First-principles data

compound & method & P-wave velocity [km/s] & transverse speed of sound [km/s] & Debye temperature [K] & measured \\
\hline
shandite Co$_3$Sn$_2$S$_2$ & MS2 & 5.12 & 2.95 & 390 & - \\
Th3P4-type La$_3$Te$_4$ & AM05 & 3.63 & 1.98 & 209 & Debye temperature 205 K (calorimetric, low-temperature heat capacity) \\